We ran r2SCAN+U fit to orders, mean field on manganese sesquioxide (#9) (transition: Curie) and found that its mean-field Curie temperature from energy mapping is 246 K.
We ran r2SCAN+rVV10 on MgBe₂P₂ (#164) and found that its computed smallest valence-to-conduction band separation at the same k-point is 3.10 eV.
When InTa₃O₉ (#2) is calculated with r2SCAN, the mass per unit volume is 8.47 g cm⁻³, the decomposition energy (negative if stable) is 21 meV/atom and the cohesive energy Ec is 6.84 eV atom⁻¹.
We ran r2SCAN on IrSiP₃H₄ (#8) and found that its mass per unit volume is 4.85 g cm⁻³ and its cohesive energy Ec is 3.77 eV atom⁻¹.
We ran r2SCAN on La₂Fe₁₇ (#166) and found that its formation energy is 0.08 eV atom⁻¹.
When KPdGe2 (R-3m) is calculated with r2SCAN+rVV10, the formation energy is -0.27 eV atom⁻¹.
We ran r2SCAN on Tc₂N (#194) and found that its formation energy is -0.21 eV atom⁻¹.
We ran HSE06 on Tl₂PbCdSe₄ (#5) and found that its computed smallest valence-to-conduction band separation at the same k-point is 0.72 eV.
When MgZnBe2Se4 (I-4) is calculated with DD-RSH-CAM with spin-orbit coupling, the computed band-gap energy is 4.02 eV.
We ran r2SCAN+rVV10 on Th₂HfTe₇ (#11) and found that its mass per unit volume is 7.13 g cm⁻³ and its cohesive energy Ec is 4.82 eV atom⁻¹.
When lithium chromate (#122) is calculated with r2SCAN+U, the net spin moment is 0.00 μ_B/atom.
We ran r2SCAN+U on Hg2Ni3F15 (P1) and found that its mass per unit volume is 5.75 g cm⁻³.
When BiThTe₂ (#164) is calculated with r2SCAN+rVV10, the formation energy is -0.98 eV atom⁻¹.
When RbScO₂ (#194) (ISPIN = 1) is calculated with r2SCAN, the formation energy is -2.94 eV atom⁻¹.
We ran r2SCAN+rVV10 on Na2LaGdTe4 (P2/m) and found that its net spin moment is 0.00 μ_B/atom.
We ran HSE06 on RbLiLu₂S₄ (#166) and found that its computed band-gap energy is 3.12 eV.
We ran r2SCAN on CuCoF6 (P21/c) and found that its net spin moment is 0.00 μ_B/atom.
When RbAgF3 (Pm-3m) is calculated with r2SCAN, the formation energy is -2.07 eV atom⁻¹.
We ran PBE on Hf₂GeO₆ (#2) and found that its cell volume per atom is 11.4 Å3/atom.
When GdIrZn₃Ga (#63) is calculated with r2SCAN+rVV10 (remark: the magnetic order is undecided), the net spin moment is 0.00 μ_B/atom.
We ran r2SCAN on YbPt (Pm-3m) and found that its cell volume per atom is 20.4 Å3/atom. Experimentally, YbPt (Pnma) has a volume of 20.63 Å³/atom (diffraction).
We ran r2SCAN on LiCo(CN2)2 (Pnnm) and found that its mass per unit volume is 3.26 g cm⁻³, its decomposition energy (negative if stable) is 81 meV/atom and its cohesive energy Ec is 5.25 eV atom⁻¹.
We ran HSE06 on skippenite (Bi2TeSe2) (R-3m) and found that its computed smallest valence-to-conduction band separation at the same k-point is 1.25 eV. In the lab, Bi2TeSe2 (alloy, R-3m) shows a band gap of 0.25 eV (ARPES at 10-80 K).
When CsCoO₂ (#64) is calculated with r2SCAN+rVV10, the formation energy is -1.49 eV atom⁻¹.
When Mn₃SeS₂ (#63) is calculated with HSE06, the largest site-resolved magnetic moment is 4.42 μB, the magnetization is 0.00 T and the ferromagnetic stabilization energy relative to the lowest competing magnetic order is -139 meV per magnetic atom.
We ran r2SCAN on Li₈Pd₉Pb₃ (#166) and found that its cell volume per atom is 15.9 Å3/atom.
We ran HSE06 on Ba₂AuI₅ (#12) and found that its computed smallest valence-to-conduction band separation at the same k-point is 4.19 eV and its mass per unit volume is 4.53 g cm⁻³.
We ran r2SCAN on LiNbNi₂Sb₂ (#122) and found that its formation energy is -0.53 eV atom⁻¹.
When Heusler Fe₂MnGe is calculated with PBE, the formation energy is -0.10 eV atom⁻¹.
We ran PBE on KNaV₂O₆ (#15) and found that its net spin moment is 0.00 μ_B/atom.
When chalcopyrite lithium indium selenide (#122) is calculated with r2SCAN, the mass per unit volume is 4.41 g cm⁻³, the decomposition energy (negative if stable) is -72 meV/atom and the cohesive energy Ec is 3.31 eV atom⁻¹. Experimentally, LiInSe2 (orthorhombic, Pna21) has a density of 4.47 g/cm³.
When Hf2Zr3N (P63/mmc) is calculated with r2SCAN, the cell volume per atom is 19.4 Å3/atom.